Computed values

* orthorhombic AlPtScGe (Cmcm, no. 63): r2SCAN meta-GGA (remark: doubtful: it relaxed to a cell whose proportions differ from the given one's by over 8%) V/N 17.6 Å³/atom
* A15 SnV3 (Pm-3n, no. 223), -1.2% [111] uniaxial strain: PET-MAD-S 1.6 (machine-learned potential) ΔE vs. the undeformed cell 0.842 meV/atom, axial stress under uniaxial loading (tensile positive) -1.427 GPa
* Rh4Ru5 (I4/mmm): PET-OMat-S (machine-learned potential) enthalpy of formation 0.04 eV atom⁻¹
* monoclinic ZnN6 (C2, no. 5), pressurized to 4 GPa: r2SCAN meta-GGA mass per unit volume 2.991 g/cm3, average nearest-neighbour interatomic distance 1.278 Å, d_min(Zn–first shell) 1.938 Å, longest Zn bond length in the first coordination shell 2.062 Å, (V − V0)/V0 -15.02 %
* Cs2PbZn2S4 (C2/m), +0.8% biaxial strain in the (001) plane: r2SCAN meta-GGA longest Pb bond length in the first coordination shell 3.107 Å, (001) out-of-plane strain -0.557 %
* trigonal Nb2Na2Se3O (P3m1, no. 156): WC (remark: doubtful) hole effective mass mh* harmonically averaged over directions 0.944 m₀
* orthorhombic RuMnLaP2 (F222, no. 22): HSE06 hybrid DFT calculated band gap Eg 0.00 eV
* LiRu3C (Pm-3m): r2SCAN meta-GGA lowest zone-centre optic mode frequency (negative when imaginary) -105.1 cm^-1
* MoPO5 (C2/c), at 6 GPa: MACE-MPA-0 (machine-learned potential) V/N 11.8 Å³/atom; vs experimental value: MoPO5 (Cc) at ambient pressure: volume = 12.23 Å³/atom (300 K, diffraction)
* TiAl2 (I41/amd): MEAM (force field) V/N 16.5 Å³/atom; vs experimental value: TiAl2 (Cmmm): volume = 16.09 Å³/atom (diffraction)
* trigonal Pt7Cu5 (P3m1, no. 156): EAM (force field) elastic stiffness coefficient c44 43.51 GPa, isotropic Poisson ratio (VRH) 0.376, polycrystalline longitudinal sound velocity 3.817 km/s, transverse wave speed cT in a polycrystalline solid 1.704 km/s, ΘD (elastic) 240.6 K
* tetragonal GaNi5P (P4/mmm, no. 123), at the lattice parameters of Pd5GaP: HSEsol density of states within about 0.2 eV of the Fermi energy 0.147 states/eV per atom